First-principles data

Ti(SO4)(OH)2 in Pnma by hybrid DFT (HSE06) -> computed least direct gap 4.63 eV
CdVO3 in P2_1/c by r2SCAN+U -> density 6.59 g/cm³
dhcp La by DFT (r2SCAN) -> bulk modulus 23 GPa [lab value: bulk modulus = 27.85 GPa (298 K)]
NiTe in Cmcm by DFT (r2SCAN) -> formation energy -0.12 eV/atom [lab value: NiTe (NiAs type, P63/mmc): formation enthalpy = -37.6 kJ/mol (298 K)]
D024 HfPd3 in P6_3/mmc by DFT (r2SCAN) -> volume 15.8 Å³/atom [lab value: volume = 15.57 Å³/atom (diffraction)]
Mn5Co3B32 in P2/m by DFT (r2SCAN) (remark: the magnetic order is undecided) -> largest atomic moment 0.90 μB, magnetisation 0.17 T, size of the spin polarisation at Fermi level 46 %, lead of parallel spins over the best other order -4 meV per magnetic atom
Sc2WAl3 in R-3m by DFT (r2SCAN) -> density 5.44 g/cm³, energy above competing phases 27 meV/atom, cohesive energy 4.86 eV/atom, states at Fermi level 0.48 per eV per atom
Hf5PbSnB8 in P-6m2 by DFT (r2SCAN) -> formation energy -0.86 eV/atom
Sr8Zr6TaMoO24 in P-1 by DFT (r2SCAN) (remark: the magnetic order is undecided) -> magnetic moment 0.07 μB/atom
MgNb7V7AsO32 in P1 by r2SCAN+U -> bulk modulus 222 GPa
ReRh in Pmma by DFT (r2SCAN) -> volume 14.0 Å³/atom
Ni6PtGa in Fm-3m, interstitial H atom (H_i) by DFT (r2SCAN) (remark: in a cell of 8 atoms) -> binding energy of one added H atom 0.03 eV, volume that one added H atom takes up 1.6 Å³
Y2BiTaO7 in C2221 by DFT (PBEsol) -> formation energy -2.95 eV/atom
Ba4As3 in I-43d by DFT (PBEsol) -> shear modulus 16 GPa, Young's modulus 41 GPa
KGd2H2S2 in P6_3/mmc, (10-10) face by DFT (r2SCAN) -> surface energy 0.63 J/m2
Mn4Si3P in R3 by DFT (r2SCAN) -> density 5.99 g/cm³, energy above competing phases 52 meV/atom, cohesive energy 4.12 eV/atom, states at Fermi level 0.29 per eV per atom
rhombohedral Ba2BiTaO6, (11-20) face by DFT (r2SCAN) -> ionization potential 5.64 eV
BeGa2SiN4 in I-4 by DFT (PBEsol) -> shear modulus 135 GPa, Young's modulus 333 GPa
15R-SiC by DFT (r2SCAN) -> shear modulus 203 GPa, Young's modulus 469 GPa [lab value: Young's modulus = 442 GPa (15R, single crystal, 298 K, nanoindentation, Lely platelet); SiC (α (mainly 6H), P63mc): shear modulus = 195 GPa (ceramic, hot-pressed, Al-based sintering aid, ultrasonic wave speeds)]
Li3Ta2VO6 in Cmcm, interstitial H atom (H_i) by the study of a defect (r2SCAN, against HSE06's band edges) -> defect's formation energy in mid-gap, under the growth that favours it 2.27 eV, formation energy of interstitial H⁺ at the valence-band top, from H2 gas 1.51 eV
NbZnGaAl in I-4m2, (110) surface by DFT (r2SCAN) -> surface energy 1.93 J/m2
Cs3BAs2 in C2/c by hybrid DFT (HSE06) -> computed band gap 2.29 eV [lab value: Cs3BAs2 (monoclinic): band gap = 1.8 eV (single crystal)]
InSiS in R-3m by optB86b-vdW -> volume 24.6 Å³/atom
Ca3SbN in Cmcm, (011) face by DFT (r2SCAN) -> work function 2.63 eV
MnNiAl2 in P-3m1 by DFT (r2SCAN) -> formation energy -0.44 eV/atom
WNi6Sb in P-3m1 by DFT (r2SCAN) -> volume 12.1 Å³/atom
(H3O)Hg(HF)F3 in P-3m1 by r2SCAN+rVV10 -> density 4.21 g/cm³, energy above competing phases 92 meV/atom, cohesive energy 3.08 eV/atom
LiGaO2 in Pmc2_1 by r2SCAN+rVV10 -> volume 10.5 Å³/atom [lab value: LiGaO2 (Pna21): volume = 10.75 Å³/atom (diffraction)]
LiZnAlSb2 in P-4m2 by hybrid DFT (HSE06) -> computed least direct gap 1.24 eV, computed band gap with spin-orbit coupling 1.01 eV, density 4.66 g/cm³, energy above competing phases 52 meV/atom
SrFe2As2 in I4/mmm, (001) face, slab: large by DFT (r2SCAN) -> adsorption energy of H by r2SCAN 0.47 eV, adsorption energy of CO by r2SCAN -0.64 eV, adsorption energy of H less that of CO by r2SCAN 1.12 eV
Lu3Nb2WO12 in P-1 by DFT (r2SCAN) -> magnetic moment 0.00 μB/atom
Li6Pt2Cu in R-3m, (11-20) face by DFT (r2SCAN) -> adsorption energy of H by r2SCAN -0.57 eV, adsorption energy of CO by r2SCAN -1.82 eV, adsorption energy of H less that of CO by r2SCAN 1.26 eV